Calculated properties

AgAsO2 in C2, (001) surface, 6.3 Å film by GGA-PBEsol -> electron affinity 2.94 eV
M'-YTaO4 by GGA-PBE -> theoretical widest gap near the Fermi level 4.038 eV, theoretical gap between filled and empty levels 4.038 eV; vs measured: band gap 5.1 eV (powder, absorption edge and luminescence excitation)
monoclinic ZrO2 in P21/c, monoclinic by HSE06@PBE -> theoretical smallest direct gap 5.635 eV; vs measured: smallest direct gap 5.3 eV (monoclinic, electron energy loss spectroscopy)
cesium osmium oxide (CsOs2O6) in I41/amd, tetragonal, neutral V_Cs defect, 36-atom supercell by GGA-PBEsol -> mean outward shift of the defect site's first shell of neighbours 0.059 Å, largest shift of a host atom 0.174 Å
Cl1 Te1 Y1 in P63mc, hexagonal by GGA-PBEsol -> volume 30.3 Å³/atom
yttrium thallium zinc arsenide (Y3TlZnAs4) in P-43m, cubic by GGA-PBE -> formation energy -0.77 eV/atom
gallium aluminum arsenide (Ga4AlAs5) in Imm2, orthorhombic, (100) face, 8.1 Å thick film by GGA-PBE -> ionization energy 5.02 eV
yttrium silver silicide (YAgSi) in P-62m, hexagonal, (10-10) face, 18.0 Å thick film by MACE-MPA-0 (machine-learned potential) -> surface energy 1.46 J/m2
C1 Ge1 Si6 in Cm, monoclinic by r²SCAN -> density of states within about 0.4 eV of the Fermi level 0.079 states/eV per atom, energy of mixing from GeSi3 and CSi3 in the Cm structure 133.4 meV/atom
gallium phosphide (GaP), (110) face, 9.6 Å thick film by PBE+D3 -> electron affinity 4.36 eV; vs measured: electron affinity 3.45 eV (single crystal, (110) face, cleaved surface, approximate preliminary value, photoemission)
Mo1 S2 Se2 Ta1 in P-6m2, hexagonal, Bi_Ta defect, 1 in every 4 substituted by PBE+D3(BJ) -> lattice constant a 3.368 Å, lattice constant c 12.26 Å, mean distance from the doped site to its 6 nearest neighbours 2.686 Å, change in volume per atom 4.492 %
molybdenum rhenium sulfide (MoReS4) in Pm, monoclinic, sheet, 1-layer by LDA+SOC -> density of states within about 0.2 eV of the Fermi level 0.500 states/eV per atom
Li4C2PN3 in Amm2 by GGA-PBEsol -> lattice constant a 5.689 Å, lattice constant b 5.631 Å, lattice constant c 8.967 Å, density 1.442 g/cm³, mean distance to the nearest neighbour 1.607 Å, shortest distance between two atoms 1.218 Å
intermetallic SrAl4 in I4/mmm, tetragonal, Y_Sr defect, 1 in every 5 substituted by GGA-PBEsol -> density of states within about 0.4 eV of the Fermi level 0.374 states/eV per atom
intermetallic WMo2(110) slab in I4/mmm, tetragonal, 11.1 Å thick film by GGA-PBEsol -> surface energy 3.29 J/m2
magnesium zinc oxide (MgZn2O3) in Cm, monoclinic by GGA-PBEsol -> mean distance from Zn to its 4 nearest neighbours 1.979 Å
intermetallic CoPd2Ni2(110) slab in I4mm, tetragonal, 7.4 Å thick film by GGA-PBE -> net magnetic moment 0.81 μB/atom
KMgAs in P63mc, (11-20) surface, 6.7 Å film by revTPSS -> ionization energy 3.79 eV
gallium telluride (GaTe), sheet by GGA-PBEsol -> electron affinity 3.83 eV
Cd1 S2 Se2 Zn3(11-20) slab in P3m1, trigonal, 4.0 Å thick film by GGA-PBE -> mean distance to the nearest neighbour 2.345 Å, distance between the film's outermost nuclei 2.849 Å, shortest distance between two atoms 2.262 Å
intermetallic Mn3Ir(10-10) slab in P63/mmc, hexagonal, 8.9 Å thick film by GGA-PBEsol (remark: doubtful) -> mean distance to the nearest neighbour 2.389 Å, distance between the film's outermost nuclei 7.259 Å, shortest distance between two atoms 2.327 Å
Li3 P1 S2 Se2(100) slab in P-421m, tetragonal, 6.2 Å thick film by r²SCAN -> electron affinity 3.38 eV
N2 Si1 Zn1 in R3m, rhombohedral by MACE-MPA-0 (machine-learned potential) -> shear modulus (Hill average) 86.74 GPa, Young's modulus (Hill average) 221.0 GPa, elastic constant C11 294.4 GPa, elastic constant C12 105.5 GPa, elastic constant C13 75.35 GPa, elastic constant C33 367.8 GPa
BN, sheet by GGA-PBEsol -> electron affinity 1.26 eV
As1 In3 P1 Sb1(11-20) slab in P3m1, trigonal, 4.4 Å thick film by HSE03 -> theoretical smallest direct gap 2.120 eV
zinc-blende CdS in F-43m, cubic by SevenNet-0 (machine-learned potential) -> shear modulus (Hill average) 10.72 GPa, Young's modulus (Hill average) 30.05 GPa, elastic constant C11 57.54 GPa, elastic constant C12 47.66 GPa, elastic constant C44 17.87 GPa; vs measured: CdS (P63mc): shear modulus 15 GPa, Young's modulus 45 GPa
intermetallic TaNb3(110) slab in Fm-3m, cubic, 9.4 Å thick film by PET-MAD-S 1.6 (machine-learned potential) -> surface energy 2.24 J/m2
S3 Se1 Sn2 in Pmc21, orthorhombic, sheet, 1-layer by LDA (remark: doubtful) -> electron affinity 5.50 eV
Cl2 Cu2 P2 W1 in Fmm2, orthorhombic, sheet, 3 ML by LDA -> theoretical band gap 0.00 eV
zirconium titanium nitride (ZrTiN2) in P4/mmm, tetragonal, (110) face, 8.9 Å thick film by GGA-PBEsol -> density of states within about 0.2 eV of the Fermi level 0.448 states/eV per atom
zirconium tin sulfide (ZrSnS4) in P2/m, monoclinic by PBE+D3(BJ) -> volume 22.1 Å³/atom
Si(110) slab, 3.8 Å thick hydrogen-passivated film by GGA-PBE (remark: doubtful: it includes the strain energy of another functional's geometry) -> surface energy relative to the bulk and H2 molecules 0.133 J/m²